First-principles data

[r2SCAN] IrSn₂ in Fm3̄m, #225, pressurized to 3 GPa: density of states within about 0.2 eV of the Fermi level = 0.382 states/eV per atom, mean Fermi velocity = 8.350 10⁵ m/s
[r²SCANh] Sc₇InN₈ in P2/m, #10, biaxial ε_∥ = +3%, (001) plane: calculated band gap = 1.30 eV
[r2SCAN] LaGdV₂O₆ in P4/mmm, #123 (remark: not the ground state; doubtful): density of states within about 0.2 eV of the Fermi level = 0.641 states/eV per atom, spin polarisation near the Fermi level = 33.82 %
[rSCAN] rock-salt AlAs in Fm-3m: volume = 18.2 Å³/atom [expt.: AlAs (F-43m): volume = 22.67 Å³/atom (diffraction)]